Simulation summary

With PBE0@PBE, we obtain for the hexagonal LiBC(11$\bar{2}$0) surface [P6$_3$/mmc, No. 194] (thickness t = 8.2 Å) a theoretical bandgap energy of 2.4 eV.
Calculations on trigonal Ga$_2$AlSb$_3$ [P3m1, No. 156] with DFT-LDA (remark: doubtful: the gap is so narrow that the bands may be crossed or inverted) yield a theoretical bandgap energy of 0.1 eV.
Calculations on orthorhombic TiW$_2$NbO$_8$ [Pmmm, No. 47] with GGA-PBEsol yield a theoretical bandgap energy of 0.0 eV.
Calculations on the monoclinic GaNbO$_4$(001) surface [C2/m, No. 12] (thickness t = 6.3 Å) with HSE06@PBE yield a theoretical bandgap energy of 5.6 eV.
Calculations on the orthorhombic SnSiO$_4$(010) surface [Cmmm, No. 65] (thickness t = 12.9 Å) with GGA-PBEsol yield a theoretical bandgap energy of 1.5 eV.
Calculations on the rhombohedral InGaS$_3$(10$\bar{1}$0) surface [R32, No. 155] (thickness t = 3.7 Å) with HSE06@PBE yield a theoretical bandgap energy of 3.0 eV. When bulk InGaS3 (P61) is measured, the band gap is 2.73 eV (imaging spectroscopic ellipsometry).
Calculations on monoclinic HfTi$_3$N$_4$ [C2/m, No. 12] with GGA-PBEsol yield a theoretical bandgap energy of 0.0 eV.
Calculations on tetragonal HfTi$_3$O$_8$ [I$\bar{4}$2m, No. 121] with r²SCAN+rVV10 yield a theoretical bandgap energy of 2.9 eV.
Calculations on the (100) surface of SrBiO2I [Cmcm] (5.9 Å film) with r²SCAN+D3(BJ) yield a theoretical bandgap energy of 3.1 eV.
With GGA-PBEsol, we obtain for the (001) surface of In [Cmce] (10.1 Å film) a theoretical bandgap energy of 0.0 eV. As measured, bulk In (I4/mmm) has a band gap of 0 eV (a metal, no gap).
Calculations on the wurtzite SiGe(10$\bar{1}$0) surface (H-terminated 10.2 Å slab) with HSE06@PBE (remark: doubtful: the k-mesh, or the interpolation on it, may be too coarse) yield a theoretical bandgap energy of 1.5 eV. In the lab, Si0.5Ge0.5 (alloy, amorphous) shows an optical gap of 1.43 eV (film, hydrogenated a-Si,Ge:H, about 50 at.% Ge, magnetron sputtered, Tauc plot).
With HSE06@PBE, we obtain for the rhombohedral Al$_2$O$_3$(11$\bar{2}$0) surface [R3m, No. 160] (thickness t = 10.6 Å) a theoretical bandgap energy of 5.0 eV. In experiments on bulk Al2O3 (phase not stated), the band gap is 8.7 eV (approximate value).
With RPBE, we obtain for the rhombohedral Al$_2$PAs(11$\bar{2}$0) surface [R3m, No. 160] (thickness t = 5.9 Å) a theoretical bandgap energy of 0.3 eV.
With GGA-PBE, we obtain for cubic ZnCd$_3$Te$_4$ [P$\bar{4}$3m, No. 215] a theoretical bandgap energy of 0.7 eV.
With rev-vdW-DF2, we obtain for monoclinic Pb$_2$Zr$_2$Se$_5$S [Pm, No. 6] a theoretical bandgap energy of 0.0 eV.
With HSE06@PBE, we obtain for the rhombohedral BiAlO$_3$(11$\bar{2}$0) surface [R3c, No. 161] (thickness t = 5.4 Å) a theoretical bandgap energy of 3.7 eV.
Calculations on a free-standing 2D crystal of 3R-MoS$_2$ (1 monolayer) with GLLB-SC yield a theoretical bandgap energy of 2.4 eV.
With GGA-PBEsol, we obtain for the Pt(001) surface (thickness t = 17.6 Å) a theoretical bandgap energy of 0.0 eV. Experiment gives bulk Pt (Fm-3m) a band gap of 0 eV (a metal, no gap).
Calculations on GaAl2PSb2 [Cm] with r2SCAN meta-GGA yield a theoretical bandgap energy of 1.0 eV.
Calculations on triclinic TaNbSb$_2$O$_{10}$ [P1, No. 1] with PBE0 yield a theoretical bandgap energy of 4.4 eV.
Calculations on Cu2InGaO4 [P-3m1] with GGA-PBE yield a theoretical bandgap energy of 0.3 eV.
With GGA-PBE, we obtain for the rhombohedral TaNbMo$_3$(11$\bar{2}$0) surface [R3m, No. 160] (thickness t = 9.1 Å) a theoretical bandgap energy of 0.0 eV.
With PBE+D3(BJ), we obtain for monoclinic Hf$_4$ZrSe$_{10}$ [C2/m, No. 12] a theoretical bandgap energy of 0.2 eV.
Calculations on rutile GeO$_2$ [P4$_2$/mnm, No. 136] with GGA-PBEsol yield a theoretical bandgap energy of 0.9 eV. Experiment gives it a band gap of 4.68 eV (rutile, 10 K, optical absorption).